{"compound": "TiNb₂Al₉", "space_group": "Fmmm, No. 69", "method": "PBEsol", "elastic Debye temperature [K]": 652.5}
{"compound": "BaAg₂O₂", "space_group": "I4₁/amd, No. 141", "method": "HSE06", "calculated band gap [eV]": 3.1}
{"compound": "YRhPdZn", "space_group": "F-43m, No. 216", "method": "SevenNet-0 (machine-learned potential)", "volume [Å³ per atom]": 18}
{"compound": "Al₄S₄TeSe", "space_group": "Cm, No. 8", "system": "-1.5% biaxial strain in the (100) plane", "method": "r²SCAN+D3(BJ)", "volume [Å³ per atom]": 22}
{"compound": "MgPd₂Ga", "space_group": "P4/mmm, No. 123", "method": "r2SCAN", "remark": "doubtful: it relaxed to a cell whose proportions differ from the given one's by over 8%", "bulk modulus [GPa]": 133}
{"compound": "wurtzite InP", "system": "-2.4% uniaxial strain along [11-20]", "measured": "unstrained InP (F-43m): volume 25.41 Å³/atom (diffraction)", "method": "PBEsol", "volume [Å³ per atom]": 25}
{"compound": "Sr₂Ag₂S₂Se", "space_group": "C2/m, No. 12", "method": "PBEsol", "calculated band gap [eV]": 1.0}
{"compound": "Hf₂ZrCuN", "space_group": "P4/mmm, No. 123", "method": "PBEsol", "formation energy [eV per atom]": -0.8}
{"compound": "LiAl₂", "space_group": "Fm-3m, No. 225", "method": "PET-OMat-S (machine-learned potential)", "remark": "without LO-TO splitting", "highest zone-center phonon [cm⁻¹]": 450}
{"compound": "ScPt₂Si₂", "space_group": "I4/mmm, No. 139", "method": "PBEsol", "formation energy [eV per atom]": -1.0}
{"compound": "Cd₂SiO₄", "space_group": "Pbam, No. 55", "method": "r2SCAN", "volume [Å³ per atom]": 11}
{"compound": "LiSb3O4I2", "space_group": "Amm2", "method": "PBEsol", "static dielectric constant": 46}
{"compound": "Zr4PdAu", "space_group": "P4/mmm", "method": "BEEF-vdW", "bulk modulus [GPa]": 118}
{"compound": "K3AgO2", "space_group": "Ibam", "measured": "K3AgO2 (P212121): volume 21.24 Å³/atom (diffraction)", "method": "r²SCAN+D3(BJ)", "volume [Å³ per atom]": 20}
{"compound": "HfZrPtTeS₅", "space_group": "Cm, No. 8", "method": "vdW-DF-cx", "remark": "doubtful: it includes the strain energy of another functional's geometry", "energy of mixing from HfZrPtS6 and HfZrPtTe6 in the Cm structure [meV/atom]": 10.88}
{"compound": "Ti₃WIn₂", "space_group": "P4/mmm, No. 123", "method": "r2SCAN", "resistivity from phonons at 300 K (in the basal plane) [μΩ cm]": 70.97, "electron-phonon coupling constant λ": 0.455, "electrons' mean free path at 300 K [nm]": 3.393}